According to DFT-HSE06, HfZr₂Pt₂NiAl₃ (space group No. 46) (remark: doubtful: it includes the strain energy of another functional's geometry) has a ΔHf of -1.04 eV atom⁻¹.
According to DFT-PBEsol, HfRh (space group Pmma) has a V/N of 16.9 Å³/atom. In the lab, HfRh (Pm-3m) shows a volume of 16.80 Å³/atom (diffraction).
According to SOGGA, Cu2HgSnTe4 (space group I-42m) (-2.4% uniaxial strain along [001]) has a total energy per atom referenced to zero strain of 1.701 meV per atom and a uniaxial normal stress (compression negative) of -0.747 GPa.
According to DFT-HSE06, CuGaTi₂O₆ (space group No. 146) has a theoretical band gap of 2.11 eV.
According to DFT-PBEsol, AgNi₈CuSn₂ (space group No. 156) has a V/N of 12.4 Å³/atom.
According to TM, Na₂MnF₆ (space group No. 162) (no spin) (remark: doubtful: it includes the strain energy of another functional's geometry) has an E − EFM (FM-initialized reference) of 2310 meV per Mn atom.
At the DFT-r2SCAN level, CoAu₂CuSn₂ (space group No. 12) shows a net spin moment of 0.00 μB/atom.
At the DFT-r2SCAN level, CdPb₄SSe₄ (space group No. 87) shows a volumetric mass density of 7.722 g/cc, a mean nearest-neighbour distance of 2.869 angstrom, a lattice constant a of 9.513 angstrom, a cell parameter along the c axis of 6.126 angstrom and an average nearest-neighbor distance at the 6-coordinate Cd site of 2.903 angstrom.